First-principles data

crystal, space group, system, observed, functional, result
monoclinic Mg2ZnCl6, C2/m, "two-dimensional crystal, 1L", -, PBE+D3(BJ), energy of formation -1.70 eV per atom
NiCuAl2, Cm, "(010) surface, 5.8 Å film", -, BLYP, work function 3.54 eV
cubic ZnO, F-43m, "(110) facet, slab thickness = 6.5 Å", "bulk ZnO (zinc blende, F-43m): band gap = 3.27 eV", PBE+D4, calculated smallest direct gap 1.379 eV
NaCl-type ScS, -, "(110) facet, slab thickness = 10.9 Å", -, PBEsol, work function 3.04 eV
orthorhombic IrNi2Cu, Pmmm, -, -, MACE-MPA-0 (machine-learned potential), shear modulus (Hill average) 87.96 GPa; Young's modulus (Hill average) 231.1 GPa; Poisson's ratio (Hill average) 0.314; longitudinal speed of sound in a polycrystal 5.051 km/s; transverse speed of sound in a polycrystal 2.631 km/s; elastic Debye temperature 380.8 K
tetragonal MnFeNi2, I-4m2, -, -, LDA, energy of formation 0.01 eV per atom
tetragonal MnAu4, I4/m, -, -, PET-OMat-S (machine-learned potential), energy of formation -0.11 eV per atom
FeB-type TiSi, -, -, -, PBE, volume 15.0 Å³ per atom
rhombohedral Na4BiSb3Se8, R-3m, -, -, TPSS, calculated band gap 1.03 eV
InGa4As5, I-4, "(100) surface, 9.1 Å film", -, r2SCAN, ionization potential 5.17 eV
tetragonal RuFe2Ni, P4/mmm, "(110) facet, slab thickness = 6.3 Å", -, PBEsol, net moment 1.89 μB per atom
orthorhombic HfTiO4, Pmma, "Nb substituting for Ti, 1 in every 4 substituted", -, PBE, substitution energy 1.26 eV
CrNbO4, I41md, -, -, PBE, largest spin moment on one atom 2.327 μB
cubic In4PN3, P-43m, "neutral N vacancy defect, 32-atom host supercell", -, PBE, mean outward shift of the defect site's first shell of neighbours 0.057 Å; largest shift of a host atom 0.320 Å
HfSn3O8, P3m1, -, -, MACE-MPA-0 (machine-learned potential), energy of formation -1.91 eV per atom
tetragonal Li3TlTe2Se, P4/mmm, -, -, PBEsol, density 4.762 g/cm³; mean distance to the nearest neighbour 2.843 Å; lattice constant a 5.873 Å; lattice constant c 5.655 Å; mean distance from Te to its 6 nearest neighbours 2.900 Å; mean distance from Se to its 6 nearest neighbours 2.900 Å
BaPbTi2O6, I4mm, "neutral O vacancy (next to 1 Ti), 30-atom cell, from the pure elements", -, PBEsol, defect formation energy 5.07 eV
rutile TiO2, P42/mnm, "(001) surface, 4.4 Å film", "ionisation energy = 7.36 eV (single crystal, (001) face, photoelectron spectroscopy)", LDA, ionization potential 5.69 eV
MoP, P-6m2, "(11-20) surface, 4.9 Å film", -, PBEsol, density of states within about 0.2 eV of the Fermi level 0.399 states/eV per atom
alpha-quartz GeO2, P3221, "(0001) surface, 5.8 Å film", -, PBE, electron affinity 6.27 eV
monoclinic Ga3AlO6, Cm, -, "Al0.5Ga1.5O3 (alloy, monoclinic beta, C2/m): band gap = 5.15 eV (film, XPS energy loss onset)", PBEsol, calculated band gap 2.71 eV
GaInAsSb, P3m1, "(11-20) surface, 4.3 Å film", -, HSE06, ionization potential 5.60 eV
TaTi2Se6, C2/m, "sheet, 1 layer", -, rVV10, cleavage energy 0.45 J/m²
orthorhombic Lu3Pt3InSn2, Amm2, -, -, PET-OMAD-S (machine-learned potential), energy of formation -1.04 eV per atom